DFT results

With RPA, on RPBE's structures, we obtain for a (110) slab of NiPdSi₂ (Pmc2₁, No. 26) a RPA adsorption energy of CO of -0.54 eV.
Calculations on a (100) slab of Ti₃SnO₈ (Cmmm, No. 65) with DFT (r2SCAN) yield a VBM depth below vacuum of 7.67 eV.
With r²SCAN+rVV10, we obtain for Pd₇B₃ (P6₃mc, No. 186) (remark: another defect is cheaper) a minimum site-exchange energy of two unlike atoms of 4.17 eV.
With r²SCAN+rVV10, we obtain for ZnAlGeAs₃ (Cm, No. 8) a magnetic moment per atom of 0.00 Bohr magnetons per atom.
With hybrid DFT (HSE06), we obtain for BiIrSe (P2₁3, No. 198) an enthalpy of formation of -0.41 eV per atom.
Calculations on Ag₃BiSe₄ (C2/m, No. 12) with HSE06 with spin-orbit coupling yield a HSE06 band gap reduction due to spin-orbit coupling of 0.00 eV.
Calculations on a (02-21) slab of CaZrO₃ (R3c, No. 161) with DFT (r2SCAN) yield an E_surf of 1.55 J/m2.
Calculations on BaBiBS₄ (C2/m, No. 12) with DFT (r2SCAN) yield a theoretical band gap of 2.34 eV. In experiments on it, the band gap is 2.34 eV (experimental value quoted from Geng et al.).
With an optimally tuned hybrid (PBE-based, with a spin-orbit correction), we obtain for AgZn₃InS₅ (P1, No. 1) a theoretical E_g,dir − E_g,fund (OT hybrid functional) of 0.00 eV.
Calculations on a (11-1) slab of ScSbO₄ (P2/c, No. 13) with DFT (r2SCAN) yield a VBM depth below vacuum of 7.35 eV.
Calculations on Zr₂Au₃ (P4/nmm, No. 129) with r²SCAN+rVV10 (remark: the magnetic order is undecided) yield a maximum local magnetic moment of 0.13 μ_B, a saturation magnetic polarisation J_s of 0.03 T, a spin polarization ratio at the Fermi energy (absolute value) of 21 % and an energy gain of the FM state over the most stable alternative spin configuration of 2 meV per magnetic atom.
With DFT (r2SCAN), we obtain for Hg₂GeTe₄ (I-4, No. 82) a mean atomic volume of 33.6 Å³/atom.
With DFT (r2SCAN), we obtain for Cs2Mg(SeO4)2·6H2O (P21/c) an enthalpy of formation of -1.28 eV per atom.
With DFT (r2SCAN), we obtain for TlSnS₃ (P-1, No. 2) a mass density of 5.04 g/cc, an energy relative to competing phases of 22 meV per atom and a cohesive energy of the solid of 3.27 eV per atom.
With r²SCAN+rVV10, we obtain for MnGaGe (P4/nmm, No. 129) a magnetic moment per atom of 0.00 Bohr magnetons per atom. Measurements on MnGaGe (P4/nmm) find a net moment of 0.553 μB/atom (at 4.2 K, from the saturation magnetisation).
With DFT (r2SCAN), we obtain for Mg₂Fe₂Ge₂N (C2/m, No. 12) an enthalpy of formation of -0.22 eV per atom.
With DFT (r2SCAN), we obtain for a (110) slab of MgAlCrS₄ (Imma, No. 74) a VBM depth below vacuum of 5.85 eV.
Calculations on CuSn2 (Fm-3m) with DFT-PBEsol yield a weighted surface energy γ̄ (Wulff shape) of 0.616 J/m2, a Wulff shape flatness of 1, a Wulff shape elongation of 1, a sphericity of the Wulff shape of 0.97 and an energy of formation for a particle 5 nanometres in size of 0.110 eV per atom.
Calculations on CdSb₄Te₇ (P-3m1, No. 164) with HSE06+D3 yield a mean atomic volume of 29.7 Å³/atom.
With r²SCAN+rVV10, we obtain for Rb₂Sn₂O₃ (R-3m, No. 166) a mass density of 4.76 g/cc, an energy relative to competing phases of -53 meV per atom and a cohesive energy of the solid of 4.04 eV per atom.
With r²SCAN+rVV10, we obtain for Ba₂Ag₂HfSe₅ (C2/m, No. 12) a magnetic moment per atom of 0.00 Bohr magnetons per atom.
With DFT (r2SCAN), we obtain for Pd4GaGe3 (Pm) a magnetic moment per atom of 0.00 Bohr magnetons per atom.
Calculations on Ba₂CuO₃ (Immm, No. 71) with DFT (r2SCAN) yield an enthalpy of formation of -2.19 eV per atom.
Calculations on Ge₃Te₄ (R-3m, No. 166) with r²SCAN+D4 yield a shear modulus of 6 GPa and a Young's modulus E of 17 GPa.
With DFT (r2SCAN), we obtain for a (011) slab of Ca₃MgTi₈F₄₀ (Cm, No. 8) an E_surf of 0.22 J/m2.
With DFT (LDA), we obtain for ZrNb₃C (Pnma, No. 62) a K_0 of 190 GPa.
Calculations on α-GeS with optB86b-vdW yield a mean atomic volume of 20.7 Å³/atom. In the lab, it shows a volume of 20.48 Å³/atom (diffraction).
Calculations on Ag₂HgSnS₄ (Pmn2₁, No. 31) with HSE06+D3 yield a theoretical band gap of 1.12 eV. In the lab, it shows a band gap of 1.32 eV (wurtzite-stannite).
Calculations on Si₂(CN₂)N₂ (Aea2, No. 41) with hybrid DFT (HSE06) yield a theoretical direct band gap of 5.83 eV.
Calculations on AcTe (Fm-3m, No. 225) with r²SCANh yield a magnetic moment per atom of 0.00 Bohr magnetons per atom.
Calculations on SrPb15Tm8Sb8O48 (P1) (no spin) with r²SCANh (remark: 4f levels left out) yield a theoretical band gap of 4.03 eV.
With DFT (r2SCAN), we obtain for a (031) slab of ordered Hf₂.₅Zr₁.₅N (Ibam, No. 72) an E_surf of 1.81 J/m2.